DFT results

HLE16 predicts that the (010) surface of monoclinic potassium beryllium oxide K$_{2}$BeO$_{2}$ in P2$_{1}$/c (film 8.6 angstroms in thickness) has an electron affinity of 1.57 eV.

DFT-PBEsol predicts that tetragonal Br3 Ca2 Cd1 Sb1 in P4/mmm has a density of states within about 0.4 eV of the Fermi level of 0.174 states/eV per atom, a shear modulus (Hill average) of 18.17 GPa, a Young's modulus (Hill average) of 46.43 GPa, a Poisson's ratio (Hill average) of 0.278, a longitudinal speed of sound in a polycrystal of 3.710 km/s and a transverse speed of sound in a polycrystal of 2.058 km/s.

PET-MAD-S 1.6 (machine-learned potential) gives the Pd$_{Pt}$ defect (5-fold site) in orthorhombic LaPt$_{2}$Ga intermetallic in Pnma (1 out of 16) a substitution energy of 0.45 eV.

DFT-r2SCAN gives the Zr$_{Co}$ defect in cubic cobalt iron silicide Co$_{2}$FeSi in Fm$\bar{3}$m (1 out of 16) a density of states within about 0.4 eV of the Fermi level of 0.301 states/eV per atom, a spin polarisation near the Fermi level of 16.53 %, a net spin moment of the cell of 42.99 μB and a largest spin moment on one atom of 3.122 μB.

DFT-r2SCAN gives monoclinic palladium silver oxide PdAgO$_{2}$ in P2/m a mean distance from Pd to its 4 nearest neighbours of 2.016 Å.

TASK gives the (010) surface of Ca2RuSi2 in C2/m (8.5 Å film) a work function of 2.68 eV.

DFT-r2SCAN predicts that YNi6Ge6 in P-31m has a lattice constant a of 5.124 Å and a lattice constant c of 7.814 Å.

MACE-MPA-0 (machine-learned potential) gives Sn substituting for Cu (site 1 of 2) in Cu3PS4 in Pmn21 (1 in 12) a substitution energy of 0.97 eV.

DFT-PBEsol predicts that Zr4N3O in Cmmm has a bulk modulus of 248 GPa.

vdW-DF-cx gives NbO2 in P21/c (remark: doubtful: the gap is so narrow that the bands may be crossed or inverted) a calculated band gap of 0.13 eV. In experiments on NbO2 (I41/a), the band gap is 0.88 eV.

DFT-HSE06 predicts that the Cd$_{Li}$ defect (3-fold site) in rhombohedral Li2 O6 Te1 Ti1 in R3 (1 out of 8) has a calculated widest gap near the Fermi level of 3.691 eV and a calculated gap between filled and empty levels of 0.000 eV. In experiments on undoped Li2 O6 Te1 Ti1 (Pnn2), the band gap is 3.67 eV.

DFT-PBEsol gives the (110) surface of Mg3La4Co2 in P2/m (6.6 Å film) a work function of 2.77 eV.

DFT (LDA) predicts that cubic Al3 Fe4 Ga1 Ir4 Mn4 in P$\bar{4}$3m (remark: doubtful) has a volume of 11.9 Å³/atom.

optB88-vdW predicts that Hf3Zn2In in P4/mmm has a density of states within about 0.4 eV of the Fermi level of 0.768 states/eV per atom.

HISS predicts that a 2D sheet of orthorhombic Br1 Cl1 O2 Sc2 in Pmm2 (3L) (remark: doubtful) has an ionization potential of 8.69 eV.

DFT-PBEsol gives Cu substituting for Pd in TiPd in P4/mmm (1 in 16) a substitution energy of 1.01 eV.